Calculations on Na2Se2O7 in P-1 (temperature: 300) with HSE06 hybrid DFT yield a maximum directional lattice thermal conductivity κ_lat at T = 300 K (BTE with HSE06 force constants) of 1.04 W/mK, a direction-averaged LTC in the isotopically pure limit at 300 K (phonon BTE at the HSE06 level) of 0.85 W/mK, a fractional four-phonon scattering rate Γ4/Γ_tot of heat-carrying phonons at 300 K from the HSE06 Boltzmann transport equation (BTE) of 29.4 %, a mean free path above which phonons carry half of the heat at 300 K (Boltzmann transport, HSE06) of 5.5 nm, a κph(300 K) along a from HSE06 Boltzmann transport calculations of 0.66 W/mK and a b-axis lattice thermal conductivity at 300 K (HSE06, phonon BTE) of 0.99 W/mK.

With r2SCAN meta-GGA, we obtain for MgCu2-type SrPt2 a width of the photon-energy interval showing hyperbolic behaviour of 0.00 eV, a chroma C* of 12, a lightness index L* of 82, a CIE a* of -3, a b* component in CIE L*a*b* color space of 11 and a minimum plasma energy over polarizations of 4.47 eV.

With r²SCAN+rVV10, we obtain for NbSeS in P-3m1, trigonal (remark: the magnetic order is undecided) a net magnetic moment μ of 0.3 μB per atom.

Calculations on Zr2PtSi2 in Immm, orthorhombic with r2SCAN meta-GGA yield a computed bandgap of 0.0 eV.

Calculations on YTa3O9 in P21/m, monoclinic with G0W0@r²SCAN (with r²SCAN's spin-orbit coupling added) yield a computed Eg^dir (G0W0+SOC) of 5.36 eV and a computed Eg,dir − Eg (G0W0+SOC) of 0.15 eV.

Calculations on ZrNF in P21/c with HSE06 hybrid DFT yield a computed minimum direct band gap of 3.78 eV.

With r2SCAN meta-GGA, we obtain for MoIr2 in Pnma, orthorhombic a width of the photon-energy interval showing hyperbolic behaviour of 0.00 eV, a chroma C* of 2, a lightness index L* of 83, a CIE a* of 0.00, a b* component in CIE L*a*b* color space of -2 and a minimum plasma energy over polarizations of 3.54 eV.

With r2SCAN meta-GGA, we obtain for Nb3Mo3SnGe in R3, rhombohedral a cell volume per atom of 17 Å3/atom.

With HSE06 hybrid DFT, we obtain for SrLaMnSbO6 in Pc, monoclinic a computed bandgap of 3.0 eV.

Calculations on chalcopyrite silver selenogallate with an optimally tuned hybrid with spin-orbit coupling yield a computed bandgap of 1.7 eV. Experimentally, AgGaSe2 (I-42d) has a band gap of 1.81 eV (298 K, direct).

Calculations on Zn2SnSiP4 in I-4, tetragonal with TASK yield a computed energy difference ΔEg between the smallest direct and fundamental band gaps in TASK of 0.53 eV.

With HSE06+D3, we obtain for strontium zirconium selenide in Pnma, orthorhombic a net magnetic moment μ of 0.0 μB per atom.

With r2SCAN meta-GGA, we obtain for Ba3Ir2O9 in R-3c a cell volume per atom of 15 Å3/atom.

With rev-vdW-DF2, we obtain for ditungsten nitride in P63/mmc, hexagonal (along: 0 0 1) an ideal tensile strength σ_ideal of 51.6 GPa and a tensile strain at maximum stress of 20 %.

Calculations on a (10-11) slab of hexagonal perovskite NaBa3Ru2O9 with r2SCAN meta-GGA yield a specific surface energy of 0.8 J m-2.

With AMSET without the carriers' screening of phonons (r²SCAN's bands fitted to HSE06's, with spin-orbit coupling), we obtain for GaAl4Sb5 in I-4, tetragonal (temperature: 900, bands: hse06, carriers: holes, doping: 19) an AMSET hole drift mobility at T = 900 K of 108 cm² V⁻¹ s⁻¹, an AMSET hole mobility along the second-best axis at 900 K of 111 cm² V⁻¹ s⁻¹, a Fröhlich scattering fraction for holes in the impurity-free crystal at 900 K of 80 %, a hole POP scattering rate at 900 K (undoped crystal) of 31.1 per ps, an AMSET-calculated mobility at 900 K for a hole concentration of 10¹⁹ cm⁻³ of 77 cm² V⁻¹ s⁻¹ and an AMSET electrical conductivity at 900 K for a hole concentration of 10¹⁹ cm⁻³ of 124 S/cm.

With HSE06 hybrid DFT, we obtain for Ba3WN4 in Pbca a formation energy of -0.9 eV per atom.

Calculations on CoRu3 in P63/mmc with r2SCAN meta-GGA yield a shear modulus μ of 155 GPa and an E-modulus of 395 GPa.

With r²SCAN+rVV10, we obtain for Pr2Zn3Ge6 in Cmcm, orthorhombic (remark: 4f moments left out) a net magnetic moment μ of 0.0 μB per atom.

Calculations on Sr2ZnGe2OS6 in P-421m with r²SCAN+rVV10 yield a cell volume per atom of 23 Å3/atom. Experiment gives it a volume of 22.92 Å³/atom (293 K, diffraction).

With r²SCAN, harmonic, we obtain for TaVB3 in Cmcm a r2SCAN wavenumber of the lowest Γ-point optical phonon (negative when imaginary) of 143 cm-1, a maximum Γ-point phonon frequency ω_max (r²SCAN, no non-analytic term correction) of 937 cm-1, a DFT (r2SCAN) frequency of the lowest-lying period-doubling lattice mode (imaginary taken as negative) of 68 cm-1, a wavenumber of the largest imaginary mode at the r²SCAN level (written as negative, 0 if absent) of 0 cm-1, a maximum phonon frequency (r2SCAN) of 937 cm-1 and an average phonon frequency (r2SCAN) of 463 cm-1.

With HSE06 hybrid DFT, we obtain for tetraindium triselenide in Pnnm, orthorhombic a computed minimum direct band gap of 0.62 eV and a computed fundamental gap including spin–orbit effects of 0.59 eV. Measurements on In4Se3 (Pnnm) find a band gap of 0.65 eV and a band gap of 0.62 eV (optical measurement).

With Boltzmann equation in r²SCAN, with Al's mass set to 68, we obtain for ZnAlSbTe in R3m, rhombohedral (temperature: 300, mass of: Al, mass: 68.0) an average lattice thermal conductivity at 300 K (BTE, r2SCAN) with the atomic mass of one element changed of 15.07 W/mK, a maximum directional κL at 300 K from the r2SCAN phonon Boltzmann transport equation with one element's mass modified of 15.10 W/mK, a lowest directional κL at 300 K (r2SCAN, phonon BTE, mass of one element altered) of 15.06 W/mK, a lattice thermal conductivity anisotropy κ_max/κ_min at 300 K with one element's mass changed (BTE, r2SCAN) of 1.00, a r2SCAN BTE isotope-pure κph at T = 300 K, averaged over directions, with one element assigned a different mass of 15.51 W/mK and an average frequency-normalised phonon broadening at 300 K from Boltzmann transport in r2SCAN with a modified mass for one element of 0.69 %.

Calculations on Ca2V2O7 in P-1 with r2SCAN meta-GGA yield a formation energy of -3.0 eV per atom. Experiment gives it a formation enthalpy of -3088.6 kJ/mol (298 K).

Calculations on SrSCl in Immm, orthorhombic with HSE06 hybrid DFT yield a computed minimum direct band gap of 3.40 eV.

Calculations on Hg2ZnS3 in Cmc21, orthorhombic with G0W0 with the Wannier-Mott model (from r²SCAN) (remark: with the binding by the Wannier-Mott model) yield a computed G0W0+BSE optical gap of 1.26 eV and a G0W0-BSE energy of the first direct exciton of 1.26 eV.

With DD-RSH-CAM with spin-orbit coupling, we obtain for sulvanite-type copper tantalum telluride a computed excess of the smallest direct bandgap over the fundamental bandgap at the DD-RSH-CAM level of 0.64 eV.

With HSE06 hybrid DFT, we obtain for BeCdPb2As4 in I-42m, tetragonal a computed bandgap of 0.0 eV.

With r²SCAN, of the electrons alone, at long wavelengths, we obtain for SrGa2As2 in P2/m, monoclinic an optical birefringence of 0.134 and a refractive index n of 3.403.

With r²SCAN+rVV10, we obtain for plagionite (Pb5Sb8S17) a shear modulus μ of 15 GPa and an E-modulus of 37 GPa.

With HSE06 hybrid DFT, we obtain for Sr2OI2 in Ibam, orthorhombic a computed minimum direct band gap of 4.50 eV.

With Boltzmann equation in the hybrid HSE06, we obtain for rutile germanium(IV) oxide in P42/mnm, tetragonal a relative weight of the Wigner coherence term in κ_lat at 300 K (BTE with the HSE06 hybrid functional) of 0.55 %, a lattice thermal conductivity anisotropy ratio κ_max/κ_min at 300 K (BTE, HSE06) of 1.64, a lowest principal lattice thermal conductivity κ_lat at T = 300 K with the HSE06 hybrid functional of 38.25 W/mK, a mean ratio of phonon linewidth to phonon frequency at 300 K from the Boltzmann equation with HSE06 force constants of 0.89 % and an average lattice thermal conductivity at 300 K from the Boltzmann transport equation (HSE06) of 46.40 W/mK. In experiments on GeO2 (P42/mnm), the thermal conductivity is 52.9 W/(m K) (film, 1100 nm, along c, 300 K, time-domain thermoreflectance).